Calculated properties

TiNBr (R-3m), -3% uniaxial strain along [11-20]
functional: r²SCAN+D3(BJ)
lattice constant c: 28.55 Å
density: 4.949 g/cm³
mean distance to the nearest neighbour: 2.231 Å
shortest distance from Ti to its first shell of neighbours: 1.988 Å
longest distance from Ti to its first shell of neighbours: 2.024 Å
mean transverse strain: 0.909 %

Li2TlBiO4 (I-42m)
functional: r²SCAN
remark: doubtful: two programs disagree under PBEsol
lattice constant c: 7.371 Å

tetragonal Au2Ni4MnMgN2 (I4/mmm), (100)-plane biaxial strain: -3%
functional: r²SCAN
remark: not the ground state
lattice constant c: 7.793 Å
density: 10.74 g/cm³
mean distance to the nearest neighbour: 2.054 Å
shortest distance from N to its first shell of neighbours: 1.872 Å
longest distance from N to its first shell of neighbours: 2.025 Å
strain normal to the (100) plane: 2.914 %

stannite Cu2HgSiTe4 (I-42m), +0.8% uniaxial strain along [100]
functional: r²SCAN
lattice constant c: 11.80 Å
density: 6.405 g/cm³
mean distance to the nearest neighbour: 2.598 Å
shortest distance from Cu to its first shell of neighbours: 2.573 Å
longest distance from Cu to its first shell of neighbours: 2.575 Å
mean transverse strain: -0.285 %
experimental value: unstrained Cu2HgSiTe4 (stannite, I-42m): density 6.551 g/cm³ (300 K, X-ray); unstrained Cu2HgSiTe4 (tetragonal, I-42m): c = 11.835 Å

rhombohedral CdB (R-3m)
functional: r²SCAN
remark: doubtful: two programs disagree under PBEsol
lattice constant c: 18.95 Å

orthorhombic Rb2P2SO5 (Imm2)
functional: GGA-PBEsol
remark: doubtful
lattice constant c: 7.802 Å

BN (P-6m2), +0.5% uniaxial strain along [0001]
functional: r²SCAN+rVV10
remark: doubtful
lattice constant c: 6.539 Å
experimental value: unstrained BN (α-BN, graphite type, P-6m2): a = 2.504, c = 6.674 Å

rhombohedral HgNiBa2 (R3m)
functional: r²SCAN
remark: doubtful: two programs disagree under PBEsol
lattice constant c: 25.40 Å

alpha-tungstia (P4/nmm), (100)-plane biaxial strain: -3.6%
functional: HSE
lattice constant c: 3.836 Å
experimental value: unstrained WO3 (tetragonal, P4/nmm): a = 5.25, c = 3.915 Å (above 700 °C)

hexagonal ZrSiC2 (P6_3mc)
functional: GGA-PBEsol
remark: doubtful
lattice constant c: 10.84 Å

tetragonal CuSrTeF (P4/nmm), uniaxial [100] strain of -1.2%
functional: r²SCAN
lattice constant c: 9.274 Å
density: 6.003 g/cm³
mean distance to the nearest neighbour: 2.573 Å
shortest distance from Cu to its first shell of neighbours: 2.650 Å
longest distance from Cu to its first shell of neighbours: 2.980 Å
mean transverse strain: 0.380 %
experimental value: unstrained CuSrTeF (P4/nmm): a = 4.247, c = 9.2 Å (diffraction cell quoted from ICSD entry 183708)

NiAs-type scandium monotelluride, uniaxial [1-100] strain of +2%
functional: r²SCAN
lattice constant c: 6.846 Å
density: 5.537 g/cm³
mean distance to the nearest neighbour: 2.954 Å
shortest distance from Sc to its first shell of neighbours: 2.954 Å
longest distance from Sc to its first shell of neighbours: 2.966 Å
mean transverse strain: -0.547 %
experimental value: unstrained ScTe (NiAs type, P63/mmc): a = 4.12, c = 6.748 Å; unstrained ScTe (hexagonal, P63/mmc): density 5.65 g/cm³ (298 K)

tetragonal Ru3Nb2La (P4/mmm), (100)-plane biaxial strain: +1.6%
functional: r²SCAN
lattice constant c: 10.93 Å
density: 9.437 g/cm³
mean distance to the nearest neighbour: 2.741 Å
shortest distance from Ru to its first shell of neighbours: 2.625 Å
longest distance from Ru to its first shell of neighbours: 3.218 Å
strain normal to the (100) plane: -0.836 %

rhombohedral Sn2Pb3S2Se3 (R3m), (11-20)-plane biaxial strain: -1.5%
functional: r²SCAN
lattice constant c: 52.03 Å
density: 7.111 g/cm³
mean distance to the nearest neighbour: 2.949 Å
shortest distance from Se to its first shell of neighbours: 2.972 Å
longest distance from Se to its first shell of neighbours: 3.080 Å
strain normal to the (11-20) plane: 0.676 %

CdZn3Te4 (R3m), +4.5% uniaxial strain along [11-20]
functional: GGA-PBEsol
lattice constant c: 42.54 Å
density: 5.686 g/cm³
mean distance to the nearest neighbour: 2.648 Å
shortest distance from Zn to its first shell of neighbours: 2.623 Å
longest distance from Zn to its first shell of neighbours: 2.690 Å
mean transverse strain: -1.351 %

orthorhombic oxygen (O) (Cmcm)
functional: r²SCAN+D3(BJ)
lattice constant c: 3.002 Å
density: 2.297 g/cm³
experimental value: O2 (solid): density 1.366 g/cm³ (50 K)

trigonal Zn3HgCd2S6 (P3m1), (10-10)-plane biaxial strain: +1%
functional: r²SCAN
lattice constant c: 19.95 Å
density: 4.969 g/cm³
mean distance to the nearest neighbour: 2.405 Å
shortest distance from Zn to its first shell of neighbours: 2.327 Å
longest distance from Zn to its first shell of neighbours: 2.409 Å
strain normal to the (10-10) plane: -1.013 %

rhombohedral ordered Hg0.25Zn0.75S0.75Te0.25 (R3m), uniaxial [1-100] strain of +1.6%
functional: r²SCAN
lattice constant c: 40.19 Å
density: 5.566 g/cm³
mean distance to the nearest neighbour: 2.411 Å
shortest distance from Hg to its first shell of neighbours: 2.498 Å
longest distance from Hg to its first shell of neighbours: 2.788 Å
mean transverse strain: -0.549 %

Au2SnSb (R-3m), -0.75% biaxial strain in the (11-20) plane
functional: r²SCAN
lattice constant c: 19.06 Å
density: 11.48 g/cm³
mean distance to the nearest neighbour: 2.825 Å
shortest distance from Sb to its first shell of neighbours: 2.830 Å
longest distance from Sb to its first shell of neighbours: 2.851 Å
strain normal to the (11-20) plane: 0.892 %

tetragonal ordered CdSn0.5Ge0.5P2 (I-4), (100)-plane biaxial strain: +3.6%
functional: HSE
lattice constant c: 11.63 Å
density: 4.528 g/cm³
mean distance to the nearest neighbour: 2.446 Å
shortest distance from Sn to its first shell of neighbours: 2.537 Å
longest distance from Sn to its first shell of neighbours: 2.551 Å
strain normal to the (100) plane: -3.776 %

rhombohedral GaHf2C (R-3m), uniaxial [11-20] strain of -0.75%
functional: r²SCAN
lattice constant c: 20.81 Å
density: 11.35 g/cm³
mean distance to the nearest neighbour: 2.424 Å
shortest distance from Hf to its first shell of neighbours: 2.262 Å
longest distance from Hf to its first shell of neighbours: 2.272 Å
mean transverse strain: 0.168 %

tetragonal BeBa2N2 (I4/mmm), uniaxial [100] strain of -0.75%
functional: r²SCAN
lattice constant c: 12.16 Å
density: 5.083 g/cm³
mean distance to the nearest neighbour: 2.010 Å
shortest distance from N to its first shell of neighbours: 1.543 Å
longest distance from N to its first shell of neighbours: 1.543 Å
mean transverse strain: 0.166 %

stannite copper zinc tin sulphide, uniaxial [100] strain of +1.5%
functional: r²SCAN
lattice constant c: 10.80 Å
density: 4.588 g/cm³
mean distance to the nearest neighbour: 2.322 Å
shortest distance from S to its first shell of neighbours: 2.298 Å
longest distance from S to its first shell of neighbours: 2.442 Å
mean transverse strain: -0.580 %
experimental value: unstrained Cu2ZnSnS4 (kesterite, I-42m): a = 5.427, c = 10.848 Å (powder, X-ray diffraction), density 4.54 g/cm³ (powder, measured density, not X-ray, direct density measurement)

rhombohedral Cu2TeBr6 (R-3), uniaxial [1-100] strain of +2.4%
functional: HSE06+D3
remark: doubtful: the cell may not be fully relaxed
lattice constant c: 19.68 Å
density: 4.512 g/cm³
mean transverse strain: -1.258 %